Compound  Symmetry  System  measured  Theory  Remark  Result
rutile GeO$_2$  -  +2.25% (110) biaxial strain  -  MACE-MPA-0 (machine-learned potential)  -  lowest zone-centre optic mode frequency (negative when imaginary) 168.5 cm-1
TiV  No. 166  -  -  MEAM (force field)  without LO-TO splitting  highest-frequency Γ mode without LO–TO splitting 285 cm-1
ZrPdSi2  Pmc21  -  -  PET-OMat-S (machine-learned potential)  -  atomic volume 16.5 A^3/atom
NiCu$_2$Al  No. 65  +3% biaxial (010) strain at constant perpendicular cell length  -  PET-OMat-S (machine-learned potential)  -  total energy per atom referenced to zero strain 18.16 meV atom⁻¹; average in-plane normal stress (+ tensile, − compressive) 7.493 GPa
insoluble anhydrite (CaSO$_4$)  -  -  formation enthalpy = -342.4 kcal/mol (anhydrite, 298 K)  PBEsol  -  E$_{form}$ -2.34 eV per atom
Lu$_2$Pd$_2$Pb  No. 127  -  -  PBEsol  -  calculated band gap 0.00 eV
CuSc$_2$Al$_3$O$_8$  No. 1  -  -  PBE  -  E$_{form}$ -2.82 eV per atom
orthorhombic La$_2$TiO$_5$  -  [100] axis strained uniaxially by -2%  unstrained La2TiO5 (Pnma): volume = 15.47 Å³/atom (diffraction)  PBE  -  atomic volume 15.6 A^3/atom
SiGeN$_2$O  No. 4  -1% (100) biaxial strain  -  PBEsol  -  lowest zone-centre optic mode frequency (negative when imaginary) 159.6 cm-1; mean high-frequency relative permittivity 3.718; orientationally averaged refractive index in the long-wavelength limit 1.928
CoPt  Pm-3m  -  CoPt (CuAuI type, P4/mmm): ordered moment = 1.6 μB (for Co, ordered)  LAK  -  D(E) averaged from about 0.2 eV below to about 0.2 eV above E$_F$ 0.743 states/eV per atom; mean Fermi velocity ⟨v$_F$⟩ 4.535 10⁵ m/s; degree of spin polarisation around E$_F$ -68.23 %; largest local magnetic moment (spin contribution) 2.310 Bohr magnetons
Nb$_2$Al$_3$Co$_3$  No. 115  -  -  MACE-MPA-0 (machine-learned potential)  without LO-TO splitting  highest-frequency Γ mode without LO–TO splitting 371 cm-1
Sn3Si5  P-43m  -  -  PBE  -  E$_{form}$ 0.14 eV per atom
TiPtSi  Pnma  -  -  r2SCAN  -  atomic volume 14.7 A^3/atom
InGa$_2$N$_3$  No. 119  +2% biaxial (001) strain at constant perpendicular cell length  -  PBEsol  -  total energy per atom referenced to zero strain 10.74 meV atom⁻¹; average in-plane normal stress (+ tensile, − compressive) 6.666 GPa
AlB$_5$N$_6$  No. 8  +0.8% (001) biaxial strain  -  MACE-MPA-0 (machine-learned potential)  -  total energy per atom referenced to zero strain 2.087 meV atom⁻¹; average in-plane normal stress (+ tensile, − compressive) 6.149 GPa
Y$_3$BiO$_4$Se$_2$  No. 38  -0.5% (010) biaxial strain  -  r2SCAN+rVV10  -  harmonic mean of the directional hole effective masses 0.644 m0; total energy per atom referenced to zero strain 0.694 meV atom⁻¹; average in-plane normal stress (+ tensile, − compressive) -0.940 GPa
2H-SiC  -  +3% (0001) biaxial strain  unstrained SiC (2H, P63mc): band gap = 3.33 eV (indirect)  GW (G₀W₀@PBE)  -  calculated band gap 3.19 eV
YScO$_3$  No. 167  under an applied pressure of 4.5 GPa  -  PBEsol  -  atomic volume 11.9 A^3/atom
NbTiSe$_3$Te  No. 156  -1.5% (0001) biaxial strain  -  r2SCAN+rVV10  -  strain perpendicular to the (0001) plane 0.695 %
cubic perovskite SrNbO$_3$  No. 221  -  -  LDA (VWN)  doubtful  D(E) averaged from about 0.2 eV below to about 0.2 eV above E$_F$ 0.236 states/eV per atom
ordered Sn$_{0.25}$Si$_{0.75}$O$_2$  No. 160  under an applied pressure of 5 GPa  -  HSE06@PBE  -  calculated band gap 5.30 eV
MgTiO3  I4/mcm  -  MgTiO3 (R-3): volume = 10.26 Å³/atom (diffraction)  rigid-ion Morse (force field)  -  atomic volume 10.6 A^3/atom
GaAlNP  No. 156  -  -  PBE  -  elastic stiffness c44 53.31 GPa
LiAu$_2$PbSn$_2$  No. 160  -  -  LDA  -  E$_{form}$ -0.19 eV per atom